{"formula": "wurtzite gallium mononitride", "sg": "P63mc", "case": "at 16 GPa", "xc": "GGA-PBEsol", "change in cell volume [%]": -6.992}
{"formula": "Hf6CN3", "sg": "Pm", "case": "-1.5% biaxial strain in the (100) plane", "xc": "PET-OMAD-S (machine-learned potential)", "mean atomic volume [Å^3/atom]": 13.5}
{"formula": "Li6NBi", "sg": "P-6m2", "xc": "LDA", "DOS near EF (about ±0.2 eV) [states/eV per atom]": 0.049}
{"formula": "ordered Mg0.25Zn0.75O", "sg": "P3m1", "case": "+1.2% biaxial strain in the (0001) plane", "xc": "GGA-PBE", "remark": "doubtful", "ε∞ (isotropic average)": 4.420, "static refractive index n(0) averaged over directions": 2.102}
{"formula": "SrZrSi2", "sg": "Amm2", "case": "+1% biaxial strain in the (001) plane", "xc": "GGA-PBE", "density of states at the Fermi energy [states/eV per atom]": 0.533, "mean carrier speed at the Fermi energy [10⁵ m/s]": 3.855}
{"formula": "rock-salt scandium monosulphide", "case": "-1.5% biaxial strain in the (110) plane", "xc": "GGA-PBEsol", "frequency of the lowest Γ-point optical mode (negative values denote imaginary frequencies) [cm-1]": 325.7}
{"formula": "NiPt3Pd2Au2", "sg": "Fmm2", "case": "+1.5% biaxial strain in the (010) plane", "xc": "MACE-MPA-0 (machine-learned potential)", "mean atomic volume [Å^3/atom]": 16.0}
{"formula": "BiSbSe2Te", "sg": "R3m", "case": "+1.2% biaxial strain in the (0001) plane", "lab value": "unstrained BiSbSe2Te (alloy, R-3m): band gap 0.16 eV (300 K, onset of infrared transmittance)", "xc": "LDA", "calculated bandgap energy [eV]": 0.18}
{"formula": "Sn3GeSi2N8", "sg": "Pm", "case": "+2% biaxial strain in the (100) plane", "xc": "HSE06@PBE", "calculated Eg^dir [eV]": 2.171}
{"formula": "half-Heusler LuNiBi", "xc": "GGA-PBEsol", "mean atomic volume [Å^3/atom]": 20.9}
{"formula": "TiIrCo2Si4", "sg": "Pm", "case": "at 12 GPa", "xc": "GGA-PBE", "DOS near EF (about ±0.2 eV) [states/eV per atom]": 0.664}
{"formula": "tetragonal sodium tetrahydroaluminate", "xc": "WC", "calculated bandgap energy [eV]": 4.47}
{"formula": "Zr2SiN4", "sg": "Imma", "case": "on the lattice of Ge2SiN4", "xc": "GGA-PBEsol", "mean nearest-neighbour distance [Å]": 1.853, "average first-shell bond length around the Zr site [Å]": 1.989}
{"formula": "Mg2CdZnO4", "sg": "P4/mmm", "case": "+3% biaxial strain in the (001) plane, other dimensions held", "xc": "GGA-PBEsol", "energy difference ΔE with respect to the unstrained lattice [meV atom⁻¹]": 18.27, "mean in-plane stress σ∥ (positive = tensile) [GPa]": 8.910}
{"formula": "ordered Ga0.5Al0.5P", "sg": "P3m1", "case": "-2.4% biaxial strain in the (11-20) plane", "xc": "GGA-PBE", "remark": "doubtful", "effective mass of electrons [m_e]": 0.34}
{"formula": "InGaS3", "sg": "Cm", "xc": "LDA", "effective mass of electrons [m_e]": 0.17}
{"formula": "NaPdPSe4", "sg": "I4/mcm", "case": "-1.5% biaxial strain in the (100) plane, other dimensions held", "xc": "PET-OMAD-S (machine-learned potential)", "energy difference ΔE with respect to the unstrained lattice [meV atom⁻¹]": 2.725, "mean in-plane stress σ∥ (positive = tensile) [GPa]": -1.192}
{"formula": "ordered ZnSe0.5Te0.5", "sg": "P1", "xc": "GGA-PBEsol", "ρ [g/cm³]": 5.583, "mean nearest-neighbour distance [Å]": 2.494}
{"formula": "NiCuAl2", "sg": "P4mm", "case": "on the lattice of PtCuAl2", "xc": "GGA-PBEsol", "calculated bandgap energy [eV]": 0.00}
{"formula": "CuAl2-type dimolybdenum boride", "xc": "LDA", "DOS near EF (about ±0.2 eV) [states/eV per atom]": 0.708}
{"formula": "ordered W0.5Mo0.5N", "sg": "Pmm2", "xc": "GGA-PBEsol", "unit cell dimension a [Å]": 2.846, "lattice parameter b [Å]": 2.852, "lattice parameter c [Å]": 4.939, "ρ [g/cm³]": 12.75, "mean nearest-neighbour distance [Å]": 2.162, "shortest center-to-vertex distance in the W coordination polyhedron [Å]": 2.148}
{"formula": "rock-salt germanium(II) selenide", "lab value": "GeSe (Pnma): formation enthalpy -50.3 kJ/mol (298.15 K)", "xc": "MACE-MPA-0 (machine-learned potential)", "formation energy from the elements [eV/atom]": -0.22}
{"formula": "ordered AlSe0.5S0.5", "sg": "P3m1", "case": "+4.5% biaxial strain in the (0001) plane", "xc": "r2SCAN+D3(BJ)", "unit cell dimension a [Å]": 3.811, "lattice parameter c [Å]": 31.43, "ρ [g/cm³]": 2.772, "mean nearest-neighbour distance [Å]": 2.422, "shortest center-to-vertex distance in the Al coordination polyhedron [Å]": 2.382, "first-shell Al bond distance (max.) [Å]": 2.568}
{"formula": "HfGa", "sg": "P-6m2", "lab value": "HfGa (Pbcm): volume 18.35 Å³/atom (diffraction)", "xc": "PET-OMat-S (machine-learned potential)", "mean atomic volume [Å^3/atom]": 19.5}